DFT results

formula & symmetry & functional & calculated E_gap [eV] & measured \\
\hline
Hg2Sn2Sb3As & C2 & r²SCAN+rVV10 & 0.00 & - \\
Pb2B2O5 & P1 & DD-RSH-CAM with spin-orbit coupling & 4.47 & - \\
K2Sn2S5 & C2/c, no. 15 & HSE06 & 2.40 & band gap = 2.36 eV (monoclinic) \\
Co5Ni3 & Cmmm, no. 65 & r²SCAN & 0.00 & - \\
Zn2TaN3 & Cmc2_1, no. 36 & HSE06 & 0.09 & Zn2TaN3 (alloy, P63mc): band gap = 2.4 eV (film, UV-Vis absorption) \\
thallium bismuth sulfide (TlBiS2) & R-3m, no. 166 & HSE06+D3 & 0.74 & band gap = 0.4 eV \\
Ba2YGaTe5 & Cmc2_1, no. 36 & r²SCAN+rVV10 & 0.70 & band gap = 1.08 eV (powder, diffuse reflectance) \\
HfTe4Cl6 & P-1, no. 2 & rev-vdW-DF2 & 0.89 & - \\
BaZn2(PO4)2 & P2_1/c, no. 14 & r²SCAN & 4.81 & - \\
Cu4HfTe4 & I-42m & an optimally tuned hybrid with spin-orbit coupling & 2.04 & - \\
Sr3GaSbO7 & I4mm, no. 107 & HSE06 & 3.13 & - \\
Sc4C3 & I-43d, no. 220 & HSE06 & 1.01 & - \\